Computed values

DFT-r2SCAN gives MoN (molybdenum mononitride) (#194) ((11-20) plane strained biaxially by -1.5%) a volume of 9.8 Å^3/atom. In experiments on unstrained MoN (P63mc), the volume is 10.01 Å³/atom (diffraction).
vdW-DF2 predicts that Nb3Au2 (#139) has a calculated band gap of 0.00 eV.
DFT-r2SCAN gives ordered LiVSe0.5Te1.5 (#156) (at p = 4 GPa) a volume of 19.3 Å^3/atom.
DFT-r2SCAN predicts that C19Cr2Fe3O19Sb2 (#2) (remark: doubtful) has a hole conductivity effective mass (directional harmonic mean) of 4.095 m_e.
PBEsol+SOC predicts that TiMn2Se6 (#164) (at p = 4 GPa) has a calculated band gap of 0.00 eV.
PET-OMat-S (machine-learned potential) predicts that AuNiS2 (#15) has a volume of 17.5 Å^3/atom.
GFN1-xTB (tight binding) gives SbGa3P2As2 (#8) (remark: without LO-TO splitting) an ω_max(Γ) of 328 1/cm.
r²SCAN+D3(BJ) predicts that Ga5P3As2 (C2) has a calculated min. direct gap of 1.836 eV. Experiment gives GaP0.6As0.4 (alloy, F-43m) a smallest direct gap of 2.16 eV (polycrystal, 1e+17 carriers per cm³, 300 K, electroreflectance).
DFT-r2SCAN gives Li2CN2 (I4/mmm) (-1% biaxial strain in the (001) plane) a volume of 11.5 Å^3/atom. Experiment gives unstrained Li2CN2 (I4/mmm) a volume of 11.78 Å³/atom (diffraction).
PET-MAD-S 1.6 (machine-learned potential) predicts that WMo2Ni2 (#107) has a volume of 13.7 Å^3/atom.
r²SCAN+rVV10 gives PbSnS2 (#38) ((001) plane strained biaxially by -0.5%) a hole conductivity effective mass (directional harmonic mean) of 0.211 m_e, a strain energy E_s of 0.507 meV atom⁻¹ and an average in-plane stress (tensile positive) of -0.662 GPa.
r²SCAN+D3(BJ) predicts that ordered PtS0.6Se1.2Te0.2 (#156) has an average DOS within approximately ±0.4 eV of the Fermi level of 0.244 states/eV per atom.